First-principles data

Ti<sub>2</sub>Sn [P6<sub>3</sub>/mmc, No. 194], uniaxial strain ∥ [11-20]: +3% | LDA | calculated bandgap 0.00 eV
calcium nitride fluoride [Fd-3m, No. 227] | HSE06 | calculated bandgap 2.96 eV
Ta<sub>2</sub>WCo<sub>5</sub> [Pmmm, No. 47], P = 12 GPa | r2SCAN | calculated bandgap 0.00 eV
bismuth telluride [Fdd2, No. 43] | HSE12 | calculated bandgap 0.73 eV [expt.: Bi2Te3 (R-3m): band gap 0.14 eV (298 K, indirect)]
vanadium(III) bromide [C2/m, No. 12], ferromagnetic (100) planes stacked antiferromagnetically | HSE06+D3(BJ) | calculated bandgap 2.35 eV
CuGa<sub>4</sub>MnSe<sub>8</sub> [R3m, No. 160], (0001) in-plane biaxial strain of +3% | PBEsol+DMFT | calculated bandgap 0.00 eV
TaPt6Sn [P4/mmm], on the lattice of TaPt6Ga | optB88-vdW | calculated bandgap 0.00 eV
ordered Ta<sub>0.5</sub>Nb<sub>0.5</sub>B<sub>2</sub> [Cmmm, No. 65] | LDA | calculated bandgap 0.00 eV
BeZn3S4 [P-43m] | r2SCAN | calculated bandgap 3.41 eV
copper cadmium germanium selenide [P1, No. 1] | B3PW91 | calculated bandgap 1.05 eV [expt.: Cu2CdGeSe4 (stannite, I-42m): band gap 1.29 eV (300 K, indirect)]
fcc Ar [Fm-3m], at 4.5 GPa | HSE06+D3 | calculated bandgap 10.93 eV [expt.: Ar (Fm-3m) at ambient pressure: band gap 14.2 eV (exciton series limit in absorption and reflection)]
C<sub>12</sub>H<sub>12</sub>Br<sub>4</sub>CuN<sub>2</sub> [P-1, No. 2], same cell size and shape as C<sub>12</sub>H<sub>12</sub>Cl<sub>4</sub>CuN<sub>2</sub> | HSE06+D3(BJ) (remark: doubtful: a missing or small moment may come from starting with too little spin, or none) | calculated bandgap 0.00 eV
Ba<sub>6</sub>Re<sub>2</sub>N<sub>6</sub>O [R-3, No. 148], (0001) biaxial strain, ε<sub>∥</sub> = +1.6%, ε<sub>⊥</sub> = 0 | r2SCAN | calculated bandgap 0.00 eV
InAl<sub>5</sub>As<sub>5</sub>Sb [Cm, No. 8] | DD-r2SCANH | calculated bandgap 1.77 eV
PdCo<sub>4</sub> [I4/m, No. 87] | PBEsol | calculated bandgap 0.00 eV
Mn<sub>13</sub>Fe<sub>3</sub> [Amm2, No. 38], (100) in-plane biaxial strain of +2.4% | PBEsol (remark: doubtful) | calculated bandgap 0.00 eV
Na<sub>2</sub>AuCoO<sub>4</sub> [Pm, No. 6], (100) in-plane biaxial strain of +2% | HSE06 | calculated bandgap 3.59 eV
SrNiP<sub>6</sub> [C2/m, No. 12] | HSE06 | calculated bandgap 0.48 eV
Tl<sub>2</sub>InBr<sub>4</sub>Cl [I4mm, No. 107], same cell size and shape as Cs<sub>2</sub>InBr<sub>4</sub>Cl | HSE06 | calculated bandgap 4.09 eV
C4H5NO4S [P-1] | HSE06+D3 | calculated bandgap 4.98 eV
Co<sub>3</sub>Pd [Imm2, No. 44] | WC | calculated bandgap 0.00 eV
NbW<sub>4</sub>PtAl<sub>2</sub> [Pm, No. 6] | HSEsol+SOC | calculated bandgap 0.00 eV
iron oxychloride [P2/c, No. 13] | BEEF-vdW | calculated bandgap 0.42 eV [expt.: FeOCl (Pmmn): band gap 1.9 eV]
Ni<sub>2</sub>Pd<sub>4</sub>Au<sub>3</sub>In<sub>3</sub> [P3m1, No. 156] | LDA | calculated bandgap 0.00 eV